HSE predicts that SnGe4C [Cm, monoclinic] (remark: doubtful: it includes the strain energy of another functional's geometry) has an E_f of 0.41 eV atom⁻¹.

rev-vdW-DF2 gives 1T-SnSe2 [P-3m1, trigonal] an average volume per atom of 26.3 Å³ per atom. Experimentally, it has a volume of 25.64 Å³/atom (diffraction).

PET-OMat-S (machine-learned potential) predicts that KCs5SbAs [P3m1, trigonal] (2/2 superlattice) has a bulk elastic modulus of 9 GPa.

TPSSh predicts that In2LiAsS2 [I-4m2, tetragonal] has a computed band gap of 1.45 eV.

HSE predicts that Ti4Ga2GeC [P-3m1] (1 + 1 superlattice) has a density of electronic states g(E) within roughly 0.4 eV on either side of the Fermi level of 0.428 states/eV per atom.

HSE predicts that AlNb [P4/mmm, tetragonal] has a computed band gap of 0.00 eV.

HSE gives MoCs2I3Br3 [P-3m1, trigonal] (2/2 superlattice) a net magnetic moment μ of 0.22 μB per atom.

GGA-PBEsol gives TiTa [Pmmn] an average volume per atom of 17.1 Å³ per atom.